{"compound": "KMgBi", "space_group": "P4/nmm, No. 129", "method": "hybrid DFT (HSE06)", "theoretical E_gap [eV]": 1.0, "measured": "band gap 0.02 eV (single crystal, 5.2 K, scanning tunnelling spectroscopy)"}
{"compound": "Ta3C2", "space_group": "R-3m, No. 166", "method": "DFT (r2SCAN)", "theoretical E_gap [eV]": 0.0}
{"compound": "2H-MoTe2", "space_group": "P63/mmc", "method": "hybrid DFT (HSE06)", "theoretical E_gap [eV]": 1.2, "measured": "band gap 0.86 eV (2H, 300 K, near-infrared transmission in diamond anvil cell)"}
{"compound": "LiAg3", "space_group": "I4/mmm", "method": "DFT (r2SCAN)", "theoretical E_gap [eV]": 0.0}
{"compound": "Na2TaNbO6", "space_group": "R3, No. 146", "method": "hybrid DFT (HSE06)", "theoretical E_gap [eV]": 5.9}
{"compound": "SnO", "space_group": "Pca21, No. 29", "method": "hybrid DFT (HSE06)", "theoretical E_gap [eV]": 2.3, "measured": "SnO (P4/nmm): band gap 0.7 eV (indirect, approximate)"}
{"compound": "Zr4O2N3F3", "space_group": "P1, No. 1", "method": "hybrid DFT (HSE06)", "theoretical E_gap [eV]": 3.7}
{"compound": "KNi3Sn5", "space_group": "P6/mmm, No. 191", "method": "DFT (PBE)", "theoretical E_gap [eV]": 0.0}
{"compound": "TlCuMnSe2", "space_group": "I-4m2, No. 119", "method": "hybrid DFT (HSE06)", "theoretical E_gap [eV]": 1.9}
{"compound": "CuZnPS4", "space_group": "I-4, No. 82", "method": "hybrid DFT (HSE06)", "theoretical E_gap [eV]": 2.7}
{"compound": "KNa2BP2", "space_group": "C2/m, No. 12", "method": "r2SCANh", "theoretical E_gap [eV]": 2.7}
{"compound": "In2Se3", "space_group": "R3m, No. 160", "method": "hybrid DFT (HSE06)", "theoretical E_gap [eV]": 1.3, "measured": "band gap 1.42 eV (alpha, 3R rhombohedral, single crystal, UV-vis absorption)"}